Calculations on NbMo5 intermetallic (space group Cmmm) with PET-OMAD-S (machine-learned potential) yield an E_f of -0.05 eV atom⁻¹.
With GGA-PBEsol, we obtain for the (100) ordered Si0.5Sn0.5 surface (space group Pmm2) (film thickness: 10.5 Å, termination: H) a calculated minimum vertical band gap of 0.899 eV.
Calculations on a neutral Lu interstitial in LuBa2Cu3O6 (space group P4/mmm) (48-atom cell) with r²SCAN yield a D(E) averaged from about 0.4 eV below to about 0.4 eV above EF of 0.174 states/eV per atom.
Calculations on Hf5Ga3 intermetallic (space group P63/mcm) with GGA-PBE yield a lattice parameter a of 8.023 Å and a c-axis lattice parameter of 5.711 Å. Experimentally, it has a = 7.962, c = 5.677 Å (diffraction).
Calculations on the (11-20) facet of silver bismuth sulfide (AgBiS2) (space group R-3m) (8.0 Å thick layer) with GGA-PBEsol yield a mean NN distance of 2.469 Å, a vertical distance between the film's topmost and bottommost nuclei of 6.566 Å and a shortest interatomic distance of 2.327 Å.
With PBEsol+D3(BJ), we obtain for In6P3SbAs2 (space group P31m) (remark: doubtful: it includes the strain energy of another functional's geometry) an E_mix (ref. In2PAs and In2PSb, both P3m1) of -1.491 meV per atom.
Calculations on the (11-20) TaSiC2 surface (space group R3m) (8.0 Å thick layer) with r²SCAN (remark: doubtful: it includes the strain energy of another functional's geometry) yield a γ_surf of 1.98 J/m².
Calculations on Fe2P-type Pt2Ge with GGA-PBEsol yield a D(E) averaged from about 0.2 eV below to about 0.2 eV above EF of 0.223 states/eV per atom.
Calculations on the (11-20) In4AlN2Sb3 surface (space group R3m) (6.2 Å thick layer) with GGA-PBEsol (remark: doubtful: it includes the strain energy of another functional's geometry) yield a γ_surf of 0.35 J/m².
Calculations on the (10-10) facet of AgCu2 intermetallic (space group P-3m1) (11.7 Å thick layer) with EAM (force field) yield a γ_surf of 1.07 J/m².
Calculations on neutral Si(i) in β-NaFeO2-type MgSiN2 (32 atoms per supercell, pure elements as reference) with PET-OMat-S (machine-learned potential) yield a formation energy of 7.69 eV.
With HSE, we obtain for the (11-20) B2NP surface (space group P3m1) (5.8 Å thick layer) a calculated band gap Eg of 1.67 eV.
Calculations on Mg2Mn3O8 (space group C2/m) with r²SCAN yield a ρ of 4.338 g/cc, a mean NN distance of 1.901 Å, a lattice parameter a of 10.11 Å, a lattice constant b of 5.678 Å, a c-axis lattice parameter of 4.809 Å and an angle between the a and c axes of the conventional cell of 108.9 deg.
With HSE06@PBE, we obtain for the (10-11) facet of gallium aluminum oxide (GaAlO3) (space group R-3) (4.0 Å thick layer) a calculated minimum vertical band gap of 4.382 eV. Measurements on GaAlO3 (alloy, R-3c) find a band gap of 6.45 eV (film, XPS energy-loss onset).
Calculations on Hf5ZrAlGaN2 (space group Cm) with PET-MAD-S 1.6 (machine-learned potential) yield an E_f of -1.09 eV atom⁻¹.
Calculations on the (10-10) facet of CuTiSn intermetallic (space group P63mc) (3.8 Å thick layer) with GGA-PBE yield a D(E) averaged from about 0.2 eV below to about 0.2 eV above EF of 1.635 states/eV per atom.
Calculations on ordered Al0.5Ga0.5Sb (space group Cm) with PBE+D3(BJ) yield a calculated band gap Eg of 0.32 eV.
Calculations on the (001) B1 PbTe surface (13.1 Å thick layer) with r²SCAN yield an ionisation energy of 4.81 eV. Measurements on PbTe (Fm-3m) find an ionisation energy of 4.9 eV (photoemission threshold).
With AM05, we obtain for neutral V(Ru) in RuPtGeSi (space group P21) (32 atoms per supercell, pure elements as reference) (remark: doubtful: it includes the strain energy of another functional's geometry) a formation energy of 1.38 eV.
Calculations on PdAu3 intermetallic (space group I4/mmm) with EAM (force field) yield an average volume per atom of 16.4 A^3/atom.
With PET-OMAD-S (machine-learned potential), we obtain for the (110) Rb3BrI2 surface (space group P4/mmm) (6.0 Å thick layer) a γ_surf of 0.13 J/m².
With DFT-LDA, we obtain for a freestanding sheet of ordered Zr0.5Ti0.5Br (space group P3m1) (2-layer) a calculated band gap Eg of 0.00 eV.
Calculations on a freestanding sheet of C (space group Fmmm) (3-layer) with rev-vdW-DF2 yield an energy of cleavage of 0.40 J/m².
With r2SCAN+rVV10, we obtain for neutral V(Ti) (site 1 of 3) in ordered TiSi0.875Ge0.125 (space group C2/m) (32 atoms per supercell, pure elements as reference) (remark: doubtful: it includes the strain energy of another functional's geometry) a formation energy of 1.53 eV.
Calculations on Li2RhPtGa4 intermetallic (space group R-3m) with r²SCAN yield a calculated band gap Eg of 0.00 eV.
With HSE, we obtain for the (11-20) surface of Al2AsBi (space group R3m) (8.6 Å film) a calculated minimum vertical band gap of 1.677 eV.
With GGA-PBE, we obtain for a (001) film of IrCoSi2 (about 9 Å thick, with Ru for the outermost Ir) a work function of 4.48 eV.
Calculations on BaSr2Sn3O9 (space group P-3m1) with GGA-PBE (remark: doubtful) yield a calculated band gap Eg of 0.89 eV.
Calculations on the (010) surface of Rh2Sn (space group Pnma) (4.2 Å film) with GGA-PBEsol yield a γ_surf of 1.73 J/m².
Calculations on the (001) facet of cobalt boride (CoB) (space group Pnma) (7.8 Å thick layer) with DFT-LDA (remark: doubtful: it includes the strain energy of another functional's geometry) yield a γ_surf of 3.80 J/m².
With GGA-PBE, we obtain for potassium thallium titanium fluoride (KTlTiF6) (space group P3m1) a harmonic mean of the directional hole effective masses of 2.043 m_0, a Γ-point frequency of the computational cell's topmost phonon branch of 566.2 cm^-1, an E_mix (ref. K2TiF6 and Tl2TiF6, both P-3m1) of 3.828 meV per atom, an isotropic shear modulus μ (Hill approximation) of 7.50 GPa, a VRH Young's modulus of 20.47 GPa and a Poisson's ratio (Voigt–Reuss–Hill average) of 0.365.
Calculations on a neutral Zr vacancy (site 2 of 2) in HfZr3O8 (space group P-42m) (24-atom cell, from the pure elements) with GGA-PBE yield a formation energy of 15.94 eV.